Computed values

When W4S3Se5 (P3m1) (+1.5% uniaxial strain along [0001]) is calculated with GFN1-xTB (tight binding) (remark: doubtful), the hole mass (harmonic mean over directions) is 0.814 m_e. We ran PBEsol on Cd4ZnHgTe6 (Pm) (uniaxial [010] strain of +1.5%) and found that its hole mass (harmonic mean over directions) is 0.107 m_e, its energy relative to the unstrained cell is 0.938 meV/atom and its uniaxial stress, positive in tension is 0.603 GPa. When wurtzite AlN (P6_3mc) (uniaxially strained by +2% along [0001], zero transverse strain) is calculated with PBE, the hole mass (harmonic mean over directions) is 0.733 m_e, the energy relative to the unstrained cell is 4.630 meV/atom and the uniaxial stress, positive in tension is 7.090 GPa. When rhombohedral WS2 (-2.25% biaxial strain in (0001), no Poisson relaxation) is calculated with r2SCAN+D3(BJ), the hole mass (harmonic mean over directions) is 0.710 m_e, the energy relative to the unstrained cell is 18.92 meV/atom and the mean in-plane stress, positive in tension is -7.859 GPa. In the lab, WS2 (single layer, P63/mmc) shows a hole mass of 0.39 m_e (monolayer, film, 300 K, parabolic fit of ARPES bands).